Computed values

* MnAsO4 (P-1): r2SCAN+U largest atomic moment 3.27 μB, magnetisation 0.00 T, lead of parallel spins over the best other order -8 meV per magnetic atom
* RbPtBi intermetallic (P2<sub>1</sub>/m), no spin: DFT (r2SCAN) density 8.05 g/cm³, cohesive energy 3.27 eV/atom, states at Fermi level 0.49 per eV per atom
* rubidium niobium sulfide RbNbS<sub>2</sub> (P6<sub>3</sub>/mmc): DFT-PBE net moment 0.00 μB/atom
* L21 Ni<sub>2</sub>TaGa: DFT (r2SCAN) density 11.77 g/cm³, cohesive energy 5.39 eV/atom, states at Fermi level 0.476 per eV per atom
* Li<sub>2</sub>CoGeO<sub>4</sub> (Pc): r2SCAN+U density 4.00 g/cm³, energy above competing phases -29 meV/atom
* ZnGa2GeAs4 (I-4): DFT (r2SCAN) volume 22.6 Å³/atom
* TiNbMo (P4/nmm): DFT (r2SCAN) volume 16.8 Å³/atom
* In<sub>2</sub>Ga<sub>3</sub>P<sub>3</sub>S<sub>3</sub> (Pmm2): hybrid DFT (HSE06) theoretical least direct gap 2.16 eV
* cesium lithium silver hydride Cs<sub>2</sub>LiAgH<sub>4</sub> (F-43m): hybrid DFT (HSE06) theoretical least direct gap 4.07 eV, density 4.12 g/cm³
* SiHF<sub>3</sub> (trifluorosilane) (R3m): r2SCAN+D4 density 1.97 g/cm³, energy above competing phases -5 meV/atom
* lithium gadolinium molybdenum oxide LiGd<sub>2</sub>MoO<sub>6</sub> (P-1): DFT (r2SCAN) theoretical least direct gap 1.70 eV
* PbO2 (P42/nmc): DFT-PBE volume 13.7 Å³/atom; vs experiment: PbO2 (P42/mnm): volume = 13.88 Å³/atom (diffraction)
* calcium magnesium antimonide Ca<sub>3</sub>Mg<sub>3</sub>Sb<sub>4</sub> (R3m): DFT (r2SCAN) energy of formation -0.92 eV/atom
* rock-salt silver chloride (Fm-3m), ion: Ag, by: vacancy, directions: 1: a learned potential (on structures that it relaxed and DFT didn't) migration barrier for Ag by vacancies, by a learned potential 0.25 eV
* lithium bismuth oxide LiBi<sub>3</sub>O<sub>6</sub> (R3): r2SCAN+D4 volume 14.9 Å³/atom
* KGeBr<sub>3</sub> (potassium germanium bromide) (Cmcm): r2SCAN+rVV10 density 3.94 g/cm³, energy above competing phases 17 meV/atom, cohesive energy 3.03 eV/atom